First-principles data

compound & symmetry & case & functional & remark & ε(0) & lab value \\
\hline
ordered Ba$_{0.75}$Sr$_{0.25}$Te & No. 221 & +2% uniaxial strain along [110], other dimensions held & PBEsol & - & 14 & - \\
LiC & No. 71 & +2.4% biaxial strain in the (001) plane, other dimensions held & PBEsol & - & 7 & - \\
rutile ZnF2 & P42/mnm & - & PBE & - & 9 & - \\
tin monosulfide & No. 62 & -0.8% biaxial strain in the (010) plane & PBEsol & doubtful & 49 & unstrained SnS (orthorhombic, distorted NaCl, Pnma): static permittivity 32 \\
ordered Mg$_{0.5}$Zn$_{0.5}$O & No. 166 & +3% uniaxial strain along [11-20], other dimensions held & PBEsol & - & 19 & - \\
ferroelectric orthorhombic hafnium oxide & - & - & PBEsol & - & 21 & HfO2 (orthorhombic ferroelectric, Pca21): static permittivity 30 (approximate value, polycrystalline film) \\
ordered W$_{0.5}$Mo$_{0.5}$S$_{2}$ & No. 6 & -0.5% biaxial strain in the (001) plane & PBE+D3(BJ) & - & 12 & - \\
Zn$_{4}$SSe$_{2}$Te & No. 6 & - & PBEsol & doubtful & 10 & - \\
ordered Zr$_{0.5}$Hf$_{0.5}$O$_{2}$ & No. 119 & - & PBE & - & 15 & Zr0.5Hf0.5O2 (alloy, Pca21): static permittivity 33.66 (at 100 kHz, 12 nm ALD ferroelectric film between TiN electrodes, annealed at 500 °C, from butterfly-shaped voltage sweep, capacitance-voltage) \\
InBN$_{2}$ & No. 156 & - & PBEsol & doubtful & 24 & - \\
calcium cyanamide & No. 166 & +4.5% shear strain between [0001] and [1-100] & PBE & - & 8 & - \\
Al$_{3}$P$_{2}$As & No. 156 & +1.6% biaxial strain in the (0001) plane & PBE & - & 11 & - \\
MgSiN2 & P3m1 & +1.5% biaxial strain in the (0001) plane & PBE & - & 10 & unstrained MgSiN2 (Pna21): static permittivity 9.5 (powder) \\
ordered Ga$_{0.5}$Al$_{0.5}$N & No. 156 & - & PBE & - & 10 & - \\
ordered Sc$_{0.5}$In$_{0.5}$N & No. 166 & at 12 GPa & PBEsol & - & 33 & - \\
tetragonal PbTiO3 & P4mm & - & PBEsol & - & 79 & static permittivity 190 (298 K) \\
calcium titanate & No. 99 & - & LDA & - & 52 & CaTiO3 (Pnma): static permittivity 170 (ceramic, at 2 GHz) \\
cubic BaF2 & Fm-3m & - & LDA & - & 7 & static permittivity 7.33 (fluorite) \\
Ga$_{2}$Al$_{2}$B$_{3}$As$_{7}$ & No. 119 & - & PBEsol & doubtful & 14 & - \\
hawleyite (cadmium sulfide) & - & +3% uniaxial strain along [001] & PBEsol & doubtful & 10 & unstrained CdS (P63mc): static permittivity 9.4 \\
MgCdZnS$_{3}$ & No. 156 & - & PBE & - & 9 & - \\
zinc selenide & No. 129 & +3% biaxial strain in the (001) plane & PBE+D3(BJ) & doubtful & 15 & unstrained ZnSe (zincblende, F-43m): static permittivity 9.2 \\
rock salt strontium telluride & No. 225 & +3% biaxial strain in the (001) plane & PBEsol & - & 13 & - \\
rock-salt CsBr & Fm-3m & - & PBE & - & 6 & CsBr (CsCl type, Pm-3m): static permittivity 6.51 \\